orthorhombic V₂TiMoS₈ in #25, P_{S} (next to 2 Mo and 1 V), x_P = 6.25% by MGGAC → electronic DOS in a window of about ±0.4 eV centered on the Fermi energy 0.369 states/eV per atom, DOS spin polarization near EF 17.42 %, net spin magnetic moment per cell 4.186 μB, maximum atom-resolved spin moment 1.025 μB
Pd2Se3 in Cmcm, sheet, 1 layer by HSEsol → electron affinity χ 4.17 eV
cubic double perovskite Sr₂NiMoO₆ by r2SCAN+rVV10 → maximum atom-resolved spin moment 1.670 μB [experimental value: Sr2NiMoO6 (I4/m): ordered moment = 1.92 μB (for Ni, 2 K, neutron powder diffraction)]
tetragonal CePdAl₃, (100) face, 4.3-Å-thick slab by HSE06 → electron work function 4.15 eV
Cs4TeHI in I4mm, (100) surface, 11.3 Å film by HSE06 → calculated lowest direct band-gap energy E_dir 2.053 eV
monoclinic Ga₆PAs₅ in #8, (010) face, 6.0-Å-thick slab by PBEsol+D3(BJ) (remark: doubtful: it includes the strain energy of another functional's geometry) → surface energy per unit area 1.01 J/m2
chalcopyrite ZnSiAs₂ in #122, Nb_{Zn}, x_Nb = 10% by PBEsol → net spin magnetic moment per cell 1 μB, maximum atom-resolved spin moment 0.531 μB
cubic WRu₂Zn in #225, (110) face, 8.6-Å-thick slab by vdW-DF3-opt1 → electron work function 5.01 eV
cubic MgFeIr₂ in #225 by PBEsol → heat of formation -0.10 eV per atom
cubic UN₂ in #225 by TM → volume per atom 12.0 A^3/atom [experimental value: volume = 12.40 Å³/atom (diffraction)]
tetragonal Hf₃ZrO₈ in #111, Hfᵢ⁰, 24-atom cell, μi = μi(pure element) by r²SCAN → E_f 5.06 eV
orthorhombic TiPt₅ in #65, (100) face, 5.8-Å-thick slab by HSE06 (remark: doubtful: it includes the strain energy of another functional's geometry) → surface energy per unit area 2.31 J/m2
trigonal Rb₆TeSe₅ in #157 by PBE0 → calculated bandgap 2.48 eV
monoclinic PdNi₇GeSi₇ in #6, V_{Si}⁰ (site 4 of 7), periodic cell with 32 atoms by rev-vdW-DF2 → electronic DOS in a window of about ±0.4 eV centered on the Fermi energy 0.314 states/eV per atom
monoclinic In₂Ga₂TeS₅ in #8 by r2SCAN+D3(BJ) → lowest photon energy hν with α ≥ 10 μm⁻¹ 2.800 eV, reflectance at 589 nm 25.06 %, RI at 589 nm 2.999, k (589 nm) 0.119, RI at 193 nm 2.284, k (193 nm) 2.103
triclinic MnCl₂Br₂ in #2, Bi_{Mn}, site fraction 1/6 by PBEsol+DMFT → largest local d moment surviving at long times in the paramagnet 3.263 μB, maximum instantaneous local moment of a d shell 3.478 μB